DFT results

[optB88-vdW] Au2CoSn (space group F-43m): calculated band gap = 0.00 eV
[r²SCAN] Li2NbVSe4 (space group P-6m2): calculated band gap = 0.26 eV
[HSE06] MgPb3Se2Te2 (space group Cmm2): calculated band gap = 1.07 eV
[r²SCAN] ZrWSe2Te2 (space group P-3m1): calculated band gap = 0.00 eV
[PBEsol] Sc3S (space group Cmcm), ε = +3% along [010], all other strain components zero: calculated band gap = 0.00 eV
[r²SCANh] Ba2TlNbO6 (space group I4/m): calculated band gap = 3.45 eV
[HSE06] Mg2ScVO6 (space group R3): calculated band gap = 3.85 eV
[GW (G0W0@r²SCAN)] Te2SeSO8 (space group Cm), uniaxially strained by +0.5% along [010]: calculated band gap = 4.58 eV
[SCAN] fcc Ar (space group Fm-3m), at 1.5 GPa: calculated band gap = 9.69 eV; vs experiment: Ar (fcc, Fm-3m) at ambient pressure: band gap = 14.2 eV
[AM05] Ba2NbMoO6 (space group Fm-3m), at 20 GPa (remark: not the ground state): calculated band gap = 0.00 eV
[r²SCAN] PrMo2Si2C (space group P4/mmm), -2.25% equibiaxial strain in (001), other strain components zero (remark: 4f levels left out): calculated band gap = 0.00 eV
[RS-DDH] scheelite-type YVO4, +2.4% equibiaxial strain in (100), other strain components zero: calculated band gap = 4.82 eV; vs experiment: unstrained YVO4 (I41/amd): band gap = 3.7 eV (phosphor host, Eu activated)
[PBEsol] V2IrNi2Si4 (space group P3m1), uniaxially strained by +2% along [0001]: calculated band gap = 0.00 eV
[PBEsol] Ru2BiO6 (space group P-31m): calculated band gap = 0.00 eV
[rSCAN] Cu2AuIn (space group P4/mmm): calculated band gap = 0.00 eV
[PBEsol] Ba2CaNAs (space group P4/mmm), keeping the Sr2CaNAs lattice: calculated band gap = 0.00 eV
[HSE06] In2Al2NAs3 (space group P-4m2): calculated band gap = 0.50 eV
[HSE06+D3(BJ)] C2H6N4Se2 (space group P21/c): calculated band gap = 2.15 eV
[GW (G0W0@r²SCAN)] Sr3ZnTaNbO9 (space group P3m1): calculated band gap = 4.94 eV
[PBEsol] InAl2P3 (space group C2/m), pressure: 1 GPa: calculated band gap = 0.44 eV
[TPSSh] GaAlB2As4 (space group Amm2): calculated band gap = 1.22 eV
[HSE06] Sc5Pb4 (space group C2/m): calculated band gap = 0.00 eV
[PBEsol] ordered Fe3Al0.75Ga0.25 (space group Imm2), AFM, alternating (010) planes: calculated band gap = 0.00 eV
[optB88-vdW] C2H7N3O2 (space group P-1), +1.2% biaxial strain parallel to (010): calculated band gap = 3.79 eV
[TASK] orpiment (As2S3): calculated band gap = 2.58 eV; vs experiment: band gap = 2.7 eV (monoclinic alpha (orpiment), optical absorption)
[GW (G0W0@PBE)] BaPbHf2O6 (space group Pmm2): calculated band gap = 4.36 eV
[HSE06] ScInN2 (space group R-3m): calculated band gap = 3.06 eV
[HSE06] YbAsO4 (space group I41/amd), uniaxially strained by -3% along [001] (remark: 4f levels left out): calculated band gap = 6.16 eV
[RS-DDH] SnO (space group Pmn21): calculated band gap = 2.16 eV; vs experiment: SnO (P4/nmm): band gap = 0.7 eV (indirect, approximate)
[HSE06] Zr3P4 (space group I-43d): calculated band gap = 0.00 eV
[PBEsol0] MgAg2SnS4 (space group I-42m): calculated band gap = 2.22 eV
[HSE06] CuGePS (space group R3m): calculated band gap = 0.65 eV